BaAg₂TiSe₄ [I222, orthorhombic], -1% (001) biaxial strain by PBEsol => longest center-to-vertex distance in the Se coordination polyhedron 2.527 Å, perpendicular strain ε⊥ along the (001) normal 1.096 %
Ge2SiC [Pmm2], -1% uniaxial strain along [010] by PBE => unit cell dimension a 3.211 Å, b 3.772 Å, c lattice constant 5.369 Å, D_calc 4.733 g/cm³, mean nearest-neighbour (NN) spacing 2.077 Å, shortest Ge nearest-neighbour distance 2.116 Å
HfZrTi₂O₈ [I4̄, tetragonal] by revPBE => theoretical smallest direct gap 3.355 eV
AlInB2Sb4 [P222] by PBEsol => cell volume per atom 20.6 A^3/atom
Ca₂SrTi₃O₉ [Amm2, orthorhombic], uniaxial ε_[100] = -4.5%, ε⊥ = 0 by PBEsol => theoretical band-gap energy 2.22 eV
Pt₂Ni₂SiGe₃ [Pm, monoclinic] by PET-OMat-S (machine-learned potential) => cell volume per atom 14.9 A^3/atom
In₂GeSiO₇ [Cm, monoclinic] by r²SCAN+D3(BJ) (remark: doubtful: it includes the strain energy of another functional's geometry) => formation energy per atom -2.17 eV per atom
Ru₃PtPdNi [Pmm2, orthorhombic], +1% (001) biaxial strain by PBE => longest center-to-vertex distance in the Pd coordination polyhedron 2.761 Å, perpendicular strain ε⊥ along the (001) normal -0.896 %
Sc₄N₃F₃ [C2, monoclinic] by PBE (remark: doubtful: it includes the strain energy of another functional's geometry) => formation energy per atom -2.47 eV per atom
TiWC₂ [R3̄m, rhombohedral] by r²SCAN+rVV10 => theoretical band-gap energy 0.00 eV
CdSbS₂Br [C2/m, monoclinic], +1.5% uniaxial strain parallel to [100] by PBEsol => static εr 43.1
InGa₃Se₂S₂ [P3m1, trigonal], +1% uniaxial strain parallel to [112̄0] by PET-OMAD-S+D3(BJ) (machine-learned potential) => cell volume per atom 22.7 A^3/atom
BaSrZrTiO₆ [Pmmm, orthorhombic] by LDA => unit cell dimension a 4.042 Å, b 5.668 Å, c lattice constant 5.675 Å, D_calc 5.875 g/cm³, mean nearest-neighbour (NN) spacing 2.142 Å
Al₃GaP₄ [P4̄3m, cubic], +0.75% uniaxial strain parallel to [001] by HSE06@PBE => theoretical smallest direct gap 2.282 eV
Ga₂TeSe [R3̄m, rhombohedral], +2% (112̄0) biaxial strain by PET-OMat-S (machine-learned potential) => cell volume per atom 24.2 A^3/atom
ReMnPt₄Ga₂ [R3̄m, rhombohedral] by PBE => theoretical band-gap energy 0.00 eV
Eu2Ag2Pb [P42/mnm] by PBE+U => cell volume per atom 29.2 A^3/atom
ZrTaNb₂N₄ [P3m1, trigonal] by LDA (remark: doubtful: it includes the strain energy of another functional's geometry) => formation energy per atom -1.90 eV per atom
InGaTe₂ [R3m, rhombohedral] by HSE06@PBE => theoretical band-gap energy 0.58 eV
manganese chloride [C2/m, monoclinic], -3.6% (001) biaxial strain by r²SCAN+rVV10 => largest single-site spin moment (m_max) 4.424 μB
Li₂BiSbS₄ [Pmma, orthorhombic], 1.5 GPa by HSE06 => theoretical band-gap energy 0.00 eV
B2 ruthenium aluminide [Pm3̄m, cubic], +2% (111) biaxial strain by PBEsol => cell volume per atom 13.5 A^3/atom [experiment: unstrained RuAl (Pm-3m): volume = 13.39 Å³/atom (diffraction)]
GeSi₄C₅ [P3m1, trigonal] by GFN1-xTB (tight binding) => softest optical mode frequency at q = 0 (negative if unstable) 117.6 1/cm
LaBiFe₂O₆ [R3, rhombohedral], -1.6% (0001) biaxial strain by HSE06 => magnetization M 1.00 μB/atom
Sr₃MgFe₂O₆ [P4/mmm, tetragonal] by HSE06 => largest single-site spin moment (m_max) 3.419 μB
alumotantite (aluminium tantalate), +0.8% (010) biaxial strain by MACE-MPA-0 (machine-learned potential) => softest optical mode frequency at q = 0 (negative if unstable) 77.94 1/cm
WMo₂VS₈ [Pmm2, orthorhombic], -0.75% (100) biaxial strain by PBE => average DOS within approximately ±0.4 eV of the Fermi level 0.244 states/eV per atom
Hf₂ZrSnS₈ [P2/m, monoclinic], +1.2% (001) biaxial strain by PBE+D3(BJ) => longest center-to-vertex distance in the Hf coordination polyhedron 2.563 Å, perpendicular strain ε⊥ along the (001) normal -0.626 %
CoPd5Ge2Si [Pm] by PBE => magnetization M 0.12 μB/atom
Mg₂Hf₃O₈ [P6₃mc, hexagonal] by r²SCAN+rVV10 (remark: doubtful: it includes the strain energy of another functional's geometry) => formation energy per atom -3.57 eV per atom
TaNSe [P2₁/c, monoclinic], +1.6% uniaxial strain parallel to [010] by r²SCAN => longest center-to-vertex distance in the Se coordination polyhedron 3.415 Å
CdSnS2 [R3m] by HSE06@PBE => theoretical band-gap energy 1.33 eV